DFT results

Compound; Space group; System; measured; Theory; Remark; Result
ZnSnSb₂ (zinc tin antimonide); I4̄2d, #122; (110) slab, 6.7 Å film; bulk ZnSnSb2 (chalcopyrite, I-42d): band gap 0.4 eV (298 K); HSEsol; doubtful: the gap is so narrow that the bands may be crossed or inverted; computed smallest valence-to-conduction band gap at the same k-point 0.648 eV
In₄Te₂SeS; -; two-dimensional (2D) nanosheet; -; r2SCAN meta-GGA; doubtful; electron affinity 4.00 eV
alpha-MgH₂; P4₂/mnm, #136; -; volume 10.27 Å³/atom (diffraction); DFT (PBE); -; mean atomic volume 10.0 Å3/atom
ordered GaTe₀.₅Se₀.₅; P6₃mc, #186; two-dimensional (2D) nanosheet, 1 layer; -; rev-vdW-DF2; -; orientationally averaged effective hole mass (harmonic average) 0.190 mₑ